[DFT-r2SCAN] Ni2Cu2Ge [P-3m1, #164]: average volume per atom = 13 Å^3/atom
[DFT-HSE06] Ag2Ni3Zn [P4/mmm, #123] (remark: doubtful: it relaxed to a cell whose proportions differ from the given one's by over 8%): near-Fermi-level density of states (DOS, window half-width ≈ 0.2 eV) = 0.270 states/eV per atom, G_H = 47.92 GPa, modulus of elasticity (Hill average) = 128.7 GPa, elastic modulus C11 = 166.4 GPa, elastic modulus C12 = 116.5 GPa, elastic modulus C13 = 127.5 GPa
[MACE-MPA-0 (machine-learned potential)] Zr4CN3 [Pm-3m]: frequency of the lowest Γ-point optical mode (negative values denote imaginary frequencies) = 150.0 1/cm
[DFT (LDA)] Mg4CuGa [I422, #97], ε_biax = -3% in the (100) plane (remark: doubtful): ΔE vs. the undeformed cell = 7.400 meV/atom
[PET-OMat-S (machine-learned potential)] Zr5TaAu2 [P-4m2, #115]: elastic modulus C44 = 41.37 GPa, Voigt-Reuss-Hill Poisson ratio ν_VRH = 0.299, isotropic aggregate V_P = 4.381 km/s, polycrystalline shear wave velocity = 2.344 km/s, Debye temperature (elastic) = 284.5 K
[PET-MAD-S 1.6+D3(BJ) (machine-learned potential)] AuGeAs [R3m, #160]: E_form = 0.0 eV per atom
[HISS] Ru2O2IBr3 [P1, #1]: calculated E_gap = 0.0 eV
[AM05] Mg2ZnS3 [P-3m1, #164]: average volume per atom = 17 Å^3/atom
[AM05] V4Ir [C2/m, #12] (remark: doubtful: it includes the strain energy of another functional's geometry): E_form = -0.3 eV per atom
[DFT-HSE06] CsBaBr3 [R-3c, #167]: crystallographic density D_x = 3.583 g/cm^3, average nearest-neighbor distance = 3.279 Å, a = 8.843 Å, unit-cell parameter c = 20.94 Å, average nearest-neighbor distance at the 6-coordinate Ba site = 3.194 Å [experiment: CsBaBr3 (phase not stated): density = 3.8 g/cm³ (single crystal, Eu-doped)]
[PET-OMat-S (machine-learned potential)] LaAuSb2 [P4/nmm]: average volume per atom = 26 Å^3/atom [experiment: volume = 25.66 Å³/atom (diffraction)]
[PET-MAD-S 1.6 (machine-learned potential)] BaSrGa2 [P4/mmm, #123]: average volume per atom = 31 Å^3/atom